First-principles data

the RPA on the volume (on PBE's orbitals) run on RbSiH₃ (space group P2₁/m) finished: volume by the RPA = 17.95 Å³ per atom
the RPA on the volume (on PBEsol's orbitals) run on Na2ZnSiSe4 (space group I-4) finished: volume by the RPA = 25.30 Å³ per atom
the RPA on the volume (on PBEsol's orbitals) run on NaKSO₄ (space group P-3m1) finished: volume by the RPA = 13.78 Å³ per atom; vs experiment: NaKSO4 (P3m1): volume = 13.96 Å³/atom (diffraction)
the RPA on the volume (on PBEsol's orbitals) run on ordered RbI₀.₈Br₀.₂ (space group P-6m2) finished: volume by the RPA = 46.89 Å³ per atom
the RPA on the volume (on PBEsol's orbitals) run on LiMnO₄ (lithium manganese oxide) (space group Cmcm) finished: volume by the RPA = 12.31 Å³ per atom; vs experiment: volume = 12.27 Å³/atom (diffraction)
the RPA on the volume (on PBEsol's orbitals) run on RbPbI3 (space group Cmcm) finished: volume by the RPA = 42.89 Å³ per atom
the RPA on the volume (on PBEsol's orbitals) run on LiNa₃Ge₂O₆ (space group P1) finished: volume by the RPA = 13.10 Å³ per atom
the RPA on the volume (on PBE's orbitals) run on Tl₂SiF₆ (space group Fm-3m) finished: volume by the RPA = 17.08 Å³ per atom
the RPA on the volume (on PBEsol's orbitals) run on Na₂TiO₃ (sodium titanium oxide) (space group C2/c) finished: volume by the RPA = 13.44 Å³ per atom
the RPA on the volume (on PBEsol's orbitals) run on Na2SbBr5 (space group C2) finished: volume by the RPA = 31.72 Å³ per atom
the RPA on the volume (on PBEsol's orbitals) run on MgZrF₆ (magnesium zirconium fluoride) (space group P4₂/mcm) finished: volume by the RPA = 11.10 Å³ per atom
the RPA on the volume (on PBEsol's orbitals) run on CaB2C2 (space group I4/mcm) finished: volume by the RPA = 10.61 Å³ per atom
the RPA on the volume (on PBEsol's orbitals) run on cubic SrF₂ finished: volume by the RPA = 16.17 Å³ per atom; vs experiment: volume = 16.26 Å³/atom (diffraction)
the RPA on the volume (on PBEsol's orbitals) run on BaAl₂Te₄ (barium aluminum telluride) (space group Cccm) finished: volume by the RPA = 35.16 Å³ per atom; vs experiment: BaAl2Te4 (P4/nbm): volume = 34.77 Å³/atom (diffraction)
the RPA on the volume (on PBEsol's orbitals) run on MgSO₄·4H₂O (space group P1) finished: volume by the RPA = 8.86 Å³ per atom; vs experiment: MgH8SO8 (P21/c): volume = 8.84 Å³/atom (diffraction)
the RPA on the volume (on PBEsol's orbitals) run on Na2ZnGeO4 (space group Pc) finished: volume by the RPA = 13.33 Å³ per atom; vs experiment: volume = 13.26 Å³/atom (diffraction)
the RPA on the volume (on PBEsol's orbitals) run on rhombohedral AlLaO₃ (space group R-3c) finished: volume by the RPA = 10.99 Å³ per atom; vs experiment: volume = 10.85 Å³/atom (diffraction)
the RPA on the volume (on PBEsol's orbitals) run on wurtzite MgTe finished: volume by the RPA = 33.40 Å³ per atom; vs experiment: volume = 33.00 Å³/atom (diffraction)
the RPA on the volume (on PBEsol's orbitals) run on chalcopyrite CuBS₂ finished: volume by the RPA = 14.10 Å³ per atom
the RPA on the volume (on PBEsol's orbitals) run on Rb3Sb2Br9 (space group P-3m1) finished: volume by the RPA = 35.46 Å³ per atom; vs experiment: volume = 37.89 Å³/atom (diffraction)
the RPA on the volume (on PBEsol's orbitals) run on ordered FeSe₀.₅S₁.₅ (space group P2₁) finished: volume by the RPA = 13.90 Å³ per atom
the RPA on the volume (on PBEsol's orbitals) run on CsIF (space group I4/mmm) finished: volume by the RPA = 33.47 Å³ per atom
the RPA on the volume (on PBEsol's orbitals) run on Li₂MgTiO₄ (lithium magnesium titanium oxide) (space group P2/c) finished: volume by the RPA = 8.91 Å³ per atom
the RPA on the volume (on PBEsol's orbitals) run on Na3Zn2SbO6 (space group C2/m) finished: volume by the RPA = 11.17 Å³ per atom